At the PBEsol+D3(BJ) level, Mg2HgZnS4 (Cm) (-3% biaxial strain in the (010) plane) shows a calculated minimum direct band gap of 1.534 eV.
According to DFT (r2SCAN), LaCu2AsP (Fmm2) has a D(E) averaged from about 0.4 eV below to about 0.4 eV above EF of 0.362 states/eV per atom and a total-energy difference E − E(ordered Cmcm) of -1.172 meV/atom.
At the DFT (PBEsol) level, FePd6Ni2 (Fmmm) (+2.4% biaxial strain in the (001) plane, other dimensions held) shows a net magnetic moment μ of 0.73 Bohr magnetons per atom.
According to vdW-DF-cx, Hf2MoSe4Te2 (P-6m2) has a D(E) averaged from about 0.2 eV below to about 0.2 eV above EF of 0.312 states/eV per atom.
At the DFT (PBEsol) level, LiTiCoSn (F-43m) shows a volume per atom of 13.7 A^3/atom.
At the DFT (PBEsol) level, SrCaGe4O10 (P1) shows a ΔHf of -2.19 eV per atom.
At the hybrid DFT (HSE06) level, KAgO2 (C2/c) shows a ΔHf of -0.58 eV per atom.
At the MN15-L level, Sc2InTe (R-3m) shows a D(E) averaged from about 0.2 eV below to about 0.2 eV above EF of 0.442 states/eV per atom and an average Fermi velocity of 4.727 10⁵ m/s.
According to MACE-MPA-0 (machine-learned potential), Ag3AuS2 (R32) has a volume per atom of 25.0 A^3/atom. Measurements on Ag3AuS2 (P4132) find a volume of 19.13 Å³/atom (diffraction).
According to hybrid DFT (HSE06), Ba2SrPbTe4 (P2/m) has a ΔHf of -1.61 eV per atom.
At the DFT (r2SCAN) level, Ti2PdAg (Fm-3m) shows a D(E) averaged from about 0.2 eV below to about 0.2 eV above EF of 1.009 states/eV per atom, an average Fermi velocity of 2.948 10⁵ m/s, a spin polarisation in the vicinity of the Fermi level of 34.32 % and a largest local magnetic moment (spin contribution) of 0.845 μ_B.
According to hybrid DFT (HSE06), KTlBa2Br6 (R3) has a calculated minimum direct band gap of 5.245 eV and a median of the energy distribution of optical transitions of 8.992 eV.